DFT results

copper aluminium ditelluride (P$\bar{4}$m2, #115) by r2SCAN → E$_{f}$ -0.42 eV/atom
GaAl$_{2}$N$_{2}$Sb (Cm, #8) by PET-MAD-S 1.6 (machine-learned potential) → E$_{f}$ -0.55 eV/atom
CaAg$_{2}$ (Imma, #74) by r2SCAN → cell volume per atom 23.0 A^3/atom [experiment: volume 23.05 Å³/atom (diffraction)]
Ca$_{2}$BeN$_{2}$ (I4/mmm, #139) by PBEsol (remark: doubtful) → low-frequency dielectric constant 15.5
BiAlO$_{2}$S (P4mm, #99) by HSE06 → lattice parameter along the a axis 3.703 Å, lattice constant c 5.551 Å, density ρ 6.547 g/cm³, average nearest-neighbor distance ⟨d$_{NN}$⟩ 2.079 Å
TiCuIn (P6$_{3}$/mmc, #194) by WC → calculated electronic band gap 0.00 eV
RuMoCN (Amm2, #38) by HISS → calculated electronic band gap 0.00 eV
CsRbTlInO4 (P2/m) by r2SCAN+D4 → m$_{e}$* 0.32 m0
AgCuAl$_{2}$O$_{4}$ (P$\bar{6}$m2, #187), (0001) biaxial strain, ε = -1.2% by MACE-MPA-0 (machine-learned potential) → strain energy per atom 3.505 meV per atom, avg. in-plane stress (+ = tension) -4.416 GPa
Sc$_{2}$GaN$_{3}$ (C2/m, #12), lattice fixed to that of Sc$_{2}$InN$_{3}$ by PBEsol → calculated electronic band gap 0.64 eV
Mg$_{4}$TaNbN$_{6}$ (Cm, #8), under 7.5 GPa by PBEsol → low-frequency dielectric constant 27.6
Au$_{5}$Cd (P$\bar{6}$2m, #189) by LDA (remark: without LO-TO splitting) → highest-frequency Γ mode without LO–TO splitting 182 cm-1